{"formula": "TaNbAsP", "sg": "Imm2", "xc": "PBEsol", "formation energy [eV atom⁻¹]": -0.9}
{"formula": "Hf₃W₃Bi₂", "sg": "R32", "xc": "PET-OMAD-S (machine-learned potential)", "atomic volume [A^3/atom]": 19}
{"formula": "Fe₂Co₃", "sg": "I4/mmm", "case": "(0 0 1)-oriented surface, 21.2-Å-thick slab", "xc": "MACE-MPA-0 (machine-learned potential)", "surface formation energy [J/m^2]": 2.5}
{"formula": "InGaAl₃As₅", "sg": "R3m", "case": "(11-20)-oriented surface, 6.2-Å-thick slab", "xc": "PBE", "surface formation energy [J/m^2]": 0.6}
{"formula": "HfGa2-type TiAl₂", "case": "(0 0 1)-oriented surface, 6.1-Å-thick slab", "xc": "PBE", "mean nearest-neighbour (NN) spacing [Å]": 2.745, "slab thickness between the outermost nuclei [Å]": 4.228, "minimum interatomic distance [Å]": 2.708}
{"formula": "Ni2Cu3", "sg": "C2/m", "xc": "LDA", "remark": "doubtful: it includes the strain energy of another functional's geometry", "formation energy [eV atom⁻¹]": 0.0}
{"formula": "TaWMo₂Se₈", "sg": "P-6m2", "case": "Sb_Mo defect, 16.7% Sb-doped", "xc": "PBE+D3(BJ)", "mean density of states in a window of roughly ±0.4 eV centred on E_F [states/eV per atom]": 0.288}
{"formula": "CuPt-ordered Ga₀.₅Al₀.₅As", "sg": "R3m", "case": "In_Ga defect, sublattice concentration 1/7", "xc": "r²SCAN+D3(BJ)", "remark": "doubtful: it includes the strain energy of another functional's geometry", "substitutional energy [eV]": 0.2}
{"formula": "periclase (MgO)", "case": "(1 1 0)-oriented surface, 18.0-Å-thick slab", "experiment": "MgO (Fm-3m): electron affinity 1 eV", "xc": "LDA", "electron affinity (EA) [eV]": 2.4}
{"formula": "NbSe₂Br₂", "case": "isolated sheet", "xc": "PBEsol", "VBM depth below vacuum [eV]": 5.2}
{"formula": "SrB₄S₇", "sg": "Pmn2₁", "case": "K_Sr defect, sublattice concentration 1/4", "xc": "PBEsol", "remark": "doubtful", "total spin magnetic moment of the cell [μB]": 0.420, "maximum atom-resolved spin moment [μB]": 0.070}
{"formula": "AlB2-type MgB₂", "case": "(11-20)-oriented surface, 7.6-Å-thick slab", "xc": "LDA", "workfunction [eV]": 4.7}
{"formula": "TaNbW₂SSe₇", "sg": "Pm", "xc": "r²SCAN+D3(BJ)", "density [g/cc]": 8.078, "mean nearest-neighbour (NN) spacing [Å]": 2.525, "length of lattice vector a [Å]": 5.823, "b-axis length [Å]": 3.358, "lattice constant c [Å]": 12.89, "∠(a, c) of the conventional cell [degrees]": 90.14}
{"formula": "BiSbTe3", "sg": "C2/m", "case": "sheet, 1 layer", "xc": "HSE03", "calculated E_g [eV]": 1.1}
{"formula": "MgCdZnO₃", "sg": "P3m1", "case": "Cu_Zn defect (site 1 of 2), 25% Cu-doped", "xc": "HSEsol", "remark": "doubtful", "total spin magnetic moment of the cell [μB]": 1.006, "maximum atom-resolved spin moment [μB]": 0.784}
{"formula": "lacunar spinel Mo₄GaS₈", "sg": "F-43m", "experiment": "a = 9.73 Å (single crystal, X-ray diffraction)", "xc": "PBE", "length of lattice vector a [Å]": 9.814}
{"formula": "ordered GaP₀.₂As₀.₈", "sg": "R3m", "case": "(11-20)-oriented surface, 8.1-Å-thick slab", "xc": "PET-MAD-S 1.6 (machine-learned potential)", "surface formation energy [J/m^2]": 0.7}
{"formula": "wurtzite CdS", "case": "(11-20)-oriented surface, 8.4-Å-thick slab", "experiment": "bulk CdS (P63mc): band gap 2.58 eV (at 1.3 K)", "xc": "HSE06", "calculated E_g [eV]": 2.8}
{"formula": "zinc-blende Si₀.₅Ge₀.₅", "xc": "PET-OMat-S (machine-learned potential)", "atomic volume [A^3/atom]": 22}
{"formula": "SrGaAl₂As", "sg": "P3m1", "case": "Cd_Ga defect, sublattice concentration 1/6", "xc": "SCAN", "mean density of states in a window of roughly ±0.4 eV centred on E_F [states/eV per atom]": 0.244}
{"formula": "CaCl₂", "sg": "Fm-3m", "case": "(1 1 0)-oriented surface, 9.4-Å-thick slab", "xc": "rev-vdW-DF2", "VBM depth below vacuum [eV]": 6.4}
{"formula": "ordered In₀.₅Ga₀.₅P", "sg": "Cm", "case": "Hf_In defect (site 1 of 2), 16.7% Hf-doped", "xc": "PBE", "remark": "doubtful", "total spin magnetic moment of the cell [μB]": 0.448, "maximum atom-resolved spin moment [μB]": 0.158}
{"formula": "AgCoAl", "sg": "I4mm", "case": "(1 0 0)-oriented surface, 4.3-Å-thick slab", "xc": "PBE", "calculated E_g [eV]": 0.0}
{"formula": "Zn12SeSTe10", "sg": "P1", "xc": "PBEsol", "hole eff. mass (directional harmonic avg.) [m_0]": 0.211, "alloy formation enthalpy from the C2 parent compounds Zn₆SeTe₅ and Zn₆STe₅ [meV per atom]": 0.205}